DFT results

* Li<sub>3</sub>PTe<sub>4</sub> (space group No. 121): PET-OMAD-S (machine-learned potential) (remark: doubtful: it relaxed to a cell whose proportions differ from the given one's by over 8%) minimum optical phonon frequency ω<sub>min</sub> at the Γ point (imaginary modes negative) 45.93 1/cm
* TiZr<sub>2</sub>HfO<sub>8</sub> (space group No. 111), -0.75% strain applied along the [001] axis: DFT-PBEsol lattice parameter along the a axis 5.057 Å, cell length c 4.996 Å, ρ 6.976 g/cc, nearest-neighbor distance averaged over all atoms 1.984 Å, shortest Zr–neighbor distance in the first coordination shell 2.101 Å, longest Zr–X distance (X = first-shell neighbor) 2.302 Å
* Zn<sub>2</sub>MgSe<sub>3</sub> (space group No. 71): PET-OMAD-S (machine-learned potential) cell volume per atom 19.0 A^3/atom
* Pb2CdF6 (space group I4/mmm): DFT-PBE m<sub>e</sub>* 0.45 m₀
* CsLiCoF4 (space group P4/mmm), at 1.5 GPa: DFT-PBE cell volume per atom 16.3 A^3/atom
* Li2TaAsO6 (space group R-3): PBE+U hole effective mass (harmonic mean over directions) 2.277 m₀
* SnHfO<sub>4</sub> (space group No. 59), under an applied pressure of 8 GPa: LDA+U cell volume per atom 10.6 A^3/atom
* VLiF<sub>3</sub> (space group No. 148): mBJ max. atomic spin moment m<sub>s</sub> 2.715 μ_B
* NiMnP<sub>2</sub>S<sub>6</sub> (space group No. 5): PBE0 max. atomic spin moment m<sub>s</sub> 4.354 μ_B
* berlinite aluminum phosphate (space group No. 152), (0001) biaxial strain, ε = -2%: PET-MAD-S 1.6+D3(BJ) (machine-learned potential) cell volume per atom 12.2 A^3/atom; vs experimental value: unstrained AlPO4 (P3121): volume = 12.86 Å³/atom (diffraction)
* InFeO3 (space group R-3c): SevenNet-0 (machine-learned potential) bulk modulus 133 GPa
* Li2CdSiTe4 (space group I-4), +6.75% shear strain between [100] and [001]: DFT-HSE06 (remark: doubtful: it includes the strain energy of another functional's geometry) energy difference ΔE with respect to the unstrained lattice 7.710 meV atom⁻¹
* HfTiNbN3 (space group I4mm): rev-vdW-DF2 cell volume per atom 10.7 A^3/atom
* niobium pentoxide (space group No. 55): SevenNet-l3i5+D3(BJ) (machine-learned potential) cell volume per atom 17.4 A^3/atom; vs experimental value: Nb2O5 (C2/c): volume = 11.91 Å³/atom (diffraction)
* In<sub>2</sub>Ni<sub>3</sub>S<sub>2</sub> shandite, +1.5% strain applied along the [0001] axis: DFT-PBE near-Fermi-level density of states (DOS, window half-width ≈ 0.2 eV) 0.504 states/eV per atom, energy difference ΔE with respect to the unstrained lattice 1.125 meV atom⁻¹, stress along the uniaxial loading direction (positive for tension) 1.466 GPa
* Pd<sub>3</sub>Co<sub>5</sub> (space group No. 6): DFT-PBEsol shortest Pd–neighbor distance in the first coordination shell 2.524 Å, longest Pd–X distance (X = first-shell neighbor) 2.795 Å